Cd2HgS2Se(11-20) [P3m1], t_film = 8.5 Å / BLYP / calculated lowest direct band-gap energy E_dir 1.375 eV
gamma-GaSe [R3m], 2D form, 3 layers thick / HSE06@PBE / calculated lowest direct band-gap energy E_dir 1.978 eV; vs experiment: GaSe (R3m): band gap = 3.5 eV (film, doped, 1 layer, 77 K, Scanning tunnelling spectroscopy)
Föppl-structure LiO(11-20), t_film = 7.9 Å / HSE06@PBE / calculated lowest direct band-gap energy E_dir 4.039 eV; vs experiment: bulk LiO (P63/mmc): optical gap = 3.0 eV (powder, 295 K, UV/Vis diffuse reflectance)
c-BN(110), t_film = 7.7 Å / HSE06@PBE / calculated lowest direct band-gap energy E_dir 4.634 eV; vs experiment: BN (hexagonal (layered), P63/mmc): smallest direct gap = 6.42 eV (film, 300 K, photocurrent excitation spectroscopy)
1T-SnSe2 [P-3m1], sheet, 1 layer / DFT-LDA / calculated lowest direct band-gap energy E_dir 0.989 eV; vs experiment: bulk SnSe2 (CdI2 type, P-3m1): smallest direct gap = 1.97 eV (single crystal, 77 K, allowed direct transitions, optical absorption edge)
ordered HgSe0.5Te0.5(11-20) [R3m], t_film = 4.5 Å / GGA-PBEsol / calculated lowest direct band-gap energy E_dir 1.231 eV
GaAl2As3 [P3m1] / PBE0@PBE / calculated lowest direct band-gap energy E_dir 2.571 eV
w-AlN(10-10), t_film = 5.4 Å / PBE+D4 / calculated lowest direct band-gap energy E_dir 2.722 eV; vs experiment: bulk AlN (wurtzite, P63mc): band gap = 6.23 eV (direct)
Ge2N2O [Cmc21] / HSE06@PBE / calculated lowest direct band-gap energy E_dir 4.097 eV
ordered Al0.5Ga0.5As(010) [Cm], t_film = 6.0 Å / HSE06@PBE / calculated lowest direct band-gap energy E_dir 1.589 eV
GeSb2STe3 [R3m] / DFT-LDA / calculated lowest direct band-gap energy E_dir 0.309 eV
ordered Hf0.5Zr0.5O2(010) [Pc], t_film = 10.1 Å / GGA-PBE / calculated lowest direct band-gap energy E_dir 3.425 eV
Al2NP [R3m], (11-20) surface, 3.4 Å film / HSE06 hybrid DFT / calculated lowest direct band-gap energy E_dir 3.737 eV
Sb2Se3 [Pnma] / HSE06 hybrid DFT / calculated lowest direct band-gap energy E_dir 1.276 eV; vs experiment: smallest direct gap = 1.17 eV (orthorhombic, 298 K)
ordered CsCl0.5I0.5 [R-3m] / DFT-LDA / calculated lowest direct band-gap energy E_dir 3.842 eV
PbCdSeTe [R3m] / HSE06 hybrid DFT / calculated lowest direct band-gap energy E_dir 1.317 eV
Li2AgBr3 (lithium silver bromide) [C2/m], (010) facet, t_film = 6.0 Å / GGA-PBE / calculated lowest direct band-gap energy E_dir 2.868 eV
α-SnO, 2D form, 2 layers thick / DFT-LDA / calculated lowest direct band-gap energy E_dir 2.166 eV; vs experiment: bulk SnO (P4/nmm): smallest direct gap = 2.27 eV
PbS (lead sulfide), thin (001)-oriented layer, around 15 angstroms thick, outermost lead swapped out for zinc / HSE06 hybrid DFT (remark: doubtful: the gap is so narrow that the bands may be crossed or inverted) / calculated lowest direct band-gap energy E_dir 0.904 eV
Ga3AlIn2N6 [P31m], (10-10) surface, 4.9 Å film / HSE06@PBE / calculated lowest direct band-gap energy E_dir 1.856 eV
AgReO4 [I41/a], (001) surface, 8.7 Å film / GGA-PBE / calculated lowest direct band-gap energy E_dir 2.531 eV
Hf2SnS6 (hafnium tin sulfide) [C2/m] / PBE+D3(BJ) / calculated lowest direct band-gap energy E_dir 1.326 eV
In2GaAl2P5 (indium gallium aluminum phosphide) [R3m] / r²SCAN0+D4 / calculated lowest direct band-gap energy E_dir 2.713 eV
Sc3C2F(11-20) [P-3m1], t_film = 6.6 Å / HSE06 hybrid DFT / calculated lowest direct band-gap energy E_dir 1.491 eV
GeSb2SeTe3 [R3m] / HSE03 / calculated lowest direct band-gap energy E_dir 0.590 eV
Ga3PAs2 [Imm2], (010) surface, 11.8 Å film / HSE06@PBE / calculated lowest direct band-gap energy E_dir 1.997 eV
In3Al2P2As3(11-20) [R3m], t_film = 6.2 Å / HSE06 hybrid DFT / calculated lowest direct band-gap energy E_dir 1.307 eV
BaCa2F6 (barium calcium fluoride) [P-3m1] / GGA-PBEsol / calculated lowest direct band-gap energy E_dir 6.880 eV
Al2PSb [R3m] / WC / calculated lowest direct band-gap energy E_dir 0.360 eV
ordered Sn0.5Si0.5C [P63mc] / GGA-PBE / calculated lowest direct band-gap energy E_dir 2.080 eV
monoclinic HfO2(010) [P21/c], t_film = 5.2 Å / HSE06@PBE / calculated lowest direct band-gap energy E_dir 3.432 eV; vs experiment: bulk HfO2 (monoclinic, P21/c): smallest direct gap = 5.61 eV (powder, 300 K, diffuse reflectance)
Ga3P2As [P3m1] / HSE06@PBE / calculated lowest direct band-gap energy E_dir 2.108 eV